[LDA] H4CrO2Cl2 (C2/m), spins 120° spiral: total magnetic moment per atom = 0.00 μB per atom
[LDA] monoclinic C₁₄H₁₂F₄Br₂N₂ (P2₁/c): E_f = -0.38 eV atom⁻¹
[r2SCAN] monoclinic Sn₃Se₄ (C2/m): V/N = 28.0 A^3/atom
[r2SCAN+D4] trigonal Al₄In₂N₅Sb (P3m1): D(E) averaged from about 0.4 eV below to about 0.4 eV above EF = 0.101 states/eV per atom
[r2SCAN+D3(BJ)] C7H8N4O (P21) (remark: doubtful: two programs disagree under rVV10): cell length a = 4.253 angstrom, cell angle beta (conventional cell) = 96.23 degrees
[HSE06] cubic Ba₃SiO (Pm-3m), on the lattice of Sr3SiO: theoretical energy gap = 0.00 eV; vs measured: unstrained Ba3SiO (orthorhombic inverse perovskite, Pnma): band gap 0.62 eV (ceramic, 300 K, diffuse reflectance)
[r2SCAN] monoclinic Al₄Ga₂P₃As₃ (Pm), -1.5% biaxial strain in the (001) plane: maximum first-shell bond length around aluminum = 2.451 angstrom, strain component in the direction normal to (001) = 0.714 %
[WC] orthorhombic Au₂Cu₃Pd₃ (Cmmm), -1% biaxial strain in the (001) plane: V/N = 14.1 A^3/atom
[rev-vdW-DF2] rhombohedral As₂Ga₂S₃Te₃ (R3m), on the lattice of Sb2Ga2S3Te3: theoretical energy gap = 0.00 eV
[MGGAC] In2AlSe4 (I-4), -1.5% biaxial strain in the (001) plane: theoretical energy gap = 0.00 eV
[HSE06] hexagonal lead disulfide (PbS₂) (P6₃mc): theoretical minimum vertical band gap = 0.999 eV
[LDA] chalcopyrite zinc silicon diphosphide, -0.8% biaxial strain in the (001) plane: orientationally averaged effective hole mass (harmonic average) = 0.281 mₑ; vs measured: unstrained ZnSiP2 (I-42d): hole mass 0.4 m_e
[SCC-DFTB+LJ (tight binding)] C34H16 (P21/c), -1.5% biaxial strain in the (001) plane: theoretical minimum vertical band gap = 1.833 eV
[SevenNet-0 (machine-learned potential)] ST12 germanium: C44 = 8.48 GPa, Poisson's ratio νH in the Hill approximation = 0.392, empirically estimated Vickers hardness = 1.386 GPa, longitudinal acoustic velocity (polycrystalline average) = 3.036 km s⁻¹, S-wave velocity of the polycrystalline material = 1.278 km s⁻¹, ΘD (elastic) = 154.8 K; vs measured: Ge (Fd-3m): Poisson's ratio 0.28, Knoop hardness 750 kgf/mm², longitudinal speed of sound 5400 m/s (low frequency), transverse speed of sound 3.26 km/s; Ge (diamond, Fd-3m): Debye temperature 370 K
[GW (G₀W₀@r2SCAN)] monoclinic SnCdCu₂S₂Se₂ (Pc): theoretical energy gap = 0.36 eV
[r2SCAN] tetragonal Al₉NiRu₂Ta₄ (P4mm), -4.5% biaxial strain in the (001) plane: strain component in the direction normal to (001) = 6.424 %
[r2SCAN] monoclinic ZnGe₂O₅ (C2/c): V/N = 11.3 A^3/atom
[HSE06] cubic PbTiO3 (Pm-3m): theoretical minimum vertical band gap = 2.737 eV, median photon energy of the optical transitions = 6.925 eV
[evGW0@PBEsol] trigonal Mo₂SSeTe₂ (P3m1): theoretical minimum vertical band gap = 0.679 eV
[r2SCAN] cubic InCuIrTi (F-43m): D(E) averaged from about 0.2 eV below to about 0.2 eV above EF = 0.792 states/eV per atom, mean Fermi velocity ⟨vF⟩ = 3.122 10⁵ m/s, isotropic shear modulus μ (Hill approximation) = 36.28 GPa, VRH Young's modulus = 101.9 GPa, C11 = 194.8 GPa, C12 = 168.5 GPa
[BLYP] NaSrSbCl6 (P312) (remark: without LO-TO splitting): highest phonon wavenumber at q = 0 (without LO–TO splitting) = 226 cm-1
[HSE06] In2Ga3P5 (Cm), -2.4% uniaxial strain along [010]: maximum first-shell bond length around phosphorus = 2.542 angstrom, mean ε_trans = 0.566 %
[r2SCANh] rhombohedral H₆VO₃F₃ (R3m), at 1.5 GPa: theoretical energy gap = 2.75 eV
[rev-vdW-DF2] rhombohedral carbonyl sulphide (COS) (R3m), +2% biaxial strain in the (10-10) plane (remark: doubtful): orientationally averaged effective hole mass (harmonic average) = 3.682 mₑ